## ordered W₀.₂₅Mo₀.₇₅S₂ (Pmm2), (010) in-plane biaxial strain of +1%
r2SCAN+rVV10 results
longest distance from Mo to its first shell of neighbours: 2.420 Å
strain normal to the (010) plane: -0.412 %

## MoSe₂, 2D sheet
PBE results
lowest optical phonon at the zone centre (negative if imaginary): 161.8 cm⁻¹

## MoSeTe (R3m)
LDA results
computed band gap: 0.51 eV

## Mn₃Ni₃Sn₂ (P4mm)
PBEsol results
density of states within about 0.2 eV of the Fermi level: 0.688 states/eV per atom
spin polarisation near the Fermi level: -8.51 %
largest spin moment on one atom: 2.793 μB

## Pt2GeSi (Pmc21), on the lattice of Ni2GeSi
PBE results
mean distance to the nearest neighbour: 2.361 Å
mean distance from the Pt site to its 10 nearest neighbours: 2.545 Å

## Sc3In2N5 (R-3m), +2.4% biaxial strain in the (0001) plane, other dimensions held
PBEsol results
mean electron effective mass: 0.64 electron masses

## Pb2ZrTiO6 (Pmm2), +4.5% biaxial strain in the (001) plane
SevenNet-0 (machine-learned potential) results
mean in-plane stress, positive in tension: 2.954 GPa

## ordered PbSe₀.₅S₀.₅, 2D sheet
LDA results
ionization potential: 4.51 eV

## WMo3N4 (Fmm2), -0.8% uniaxial strain along [010]
PBEsol results
density of states within about 0.2 eV of the Fermi level: 0.545 states/eV per atom
energy relative to the unstrained cell: 1.128 meV/atom
uniaxial stress, positive in tension: -4.532 GPa

## Si₃C (R3m), under 5 GPa
PBE results
volume: 13.9 Å³ per atom

## Nb₄CP₃ (Pmmm), under 20 GPa
PBEsol results
density of states within about 0.2 eV of the Fermi level: 0.510 states/eV per atom

## ordered Sn₀.₅Si₀.₅O₂ (Pc), (001) in-plane biaxial strain of +4.5%
GLLB-SC results
computed band gap: 6.31 eV

## CoCuAl5 (Cm)
r2SCAN results
density of states within about 0.2 eV of the Fermi level: 0.321 states/eV per atom

## Ge₂Si₃C₃Sn₂ (P3m1)
optB88-vdW results
remark: doubtful: it includes the strain energy of another functional's geometry
formation energy: 0.38 eV per atom

## alpha-cristobalite SiO₂, uniaxial [110] strain of -2%
PBE results
volume: 14.9 Å³ per atom
expt.: unstrained SiO2 (P41212): volume = 14.36 Å³/atom (301 K, diffraction)

## ordered AlP₀.₅As₀.₅ (Cm), under 6 GPa
MACE-MPA-0 (machine-learned potential) results
volume: 20.7 Å³ per atom

## GaBP2 (P-4m2)
revPBE+D3(BJ) results
mean electron effective mass: 0.36 electron masses

## Zn₃GeO₄ (Cm)
r2SCAN results
remark: doubtful: it includes the strain energy of another functional's geometry
formation energy: -1.42 eV per atom

## KAuO₂ (Cmcm), uniaxial [001] strain of -1%
PBE results
remark: doubtful
hole mass (harmonic mean over directions): 2.549 m_e

## Si₂CN₄ (Aea2), (001) in-plane biaxial strain of +1.2%
HSE06@PBE results
computed band gap: 5.75 eV

## TaNb₅N₆ (R32)
PET-OMat-S (machine-learned potential) results
volume: 11.1 Å³ per atom

## InB₂P₂As (I4̄m2)
PET-OMat-S (machine-learned potential) results
shear modulus (Hill average): 64.75 GPa
Young's modulus (Hill average): 160.9 GPa
elastic constant C11: 185.9 GPa
elastic constant C12: 45.28 GPa
elastic constant C13: 69.68 GPa
elastic constant C33: 198.4 GPa

## ordered Zr₀.₅Ti₀.₅O₂ (C2/m), (010) in-plane biaxial strain of -0.75%
PBEsol results
lattice constant a: 12.61 Å
lattice constant b: 3.887 Å
lattice constant c: 6.713 Å
density: 4.289 g/cm³
mean distance to the nearest neighbour: 1.902 Å
shortest distance from O to its first shell of neighbours: 1.750 Å
expt.: unstrained Zr0.5Ti0.5O2 (orthorhombic, Pbcn): density = 5.15 g/cm³ (theoretical density from unit cell)

## ordered PdTe₀.₅Se₀.₅S, 2D sheet, biaxially strained in plane by +2%
PBEsol results
remark: doubtful: it includes the strain energy of another functional's geometry
energy relative to the unstrained cell: 17.18 meV/atom

## 2H-SiC
MACE-MPA-0 (machine-learned potential) results
bulk modulus: 218 GPa
expt.: SiC (phase not stated): bulk modulus = 220 GPa (approximate)

## marcasite-type RuP₂
PBEsol results
remark: without LO-TO splitting
highest zone-center phonon frequency: 509 cm⁻¹

## Zn₆SSe₅ (P3m1)
AM05 results
volume: 22.0 Å³ per atom

## In₃PAs₂ (Imm2)
PET-MAD-S 1.6 (machine-learned potential) results
formation energy: -0.38 eV per atom

## ordered Ta₀.₂₅Nb₀.₇₅N (P6̄m2), uniaxial [112̄0] strain of -1.6%
PET-MAD-S 1.6 (machine-learned potential) results
volume: 10.6 Å³ per atom

## ReMoN₂O₂ (Pc), under 4 GPa
PBE results
density of states within about 0.4 eV of the Fermi level: 0.312 states/eV per atom

## ordered Sn₀.₂₅Ge₀.₂₅Si₀.₅O₂ (Pmmm), +0.75% shear, axes [100] and [001]
RPBE results
mean electron effective mass: 0.28 electron masses

## La2WMoN6 (Pmm2)
r2SCAN+rVV10 results
density of states within about 0.2 eV of the Fermi level: 0.079 states/eV per atom